Task: estimate the r²SCAN+rVV10 result for Ba2HgS3 (barium mercury sulfide) [Pnma, orthorhombic].
Answer: directionally averaged hole effective mass (harmonic mean) 0.745 m_e

Q: What does r²SCAN+rVV10 give for 2H graphite (carbon) (-0.75% uniaxial strain along [1-100])?
A: The mean atomic volume is 9 Å³/atom.
In the lab, unstrained C (P63/mmc) shows a volume of 8.82 Å³/atom (diffraction).

Task: estimate the HSE06 result for the Cr-Sn compound CrSn12 [Im-3, cubic].
Answer: net magnetization 0.3 μ_B/atom

Q: What does PET-MAD-S 1.6 (machine-learned potential) give for SrYF5 [Immm] (remark: without LO-TO splitting)?
A: The highest-frequency Γ mode without LO–TO splitting is 505 cm-1.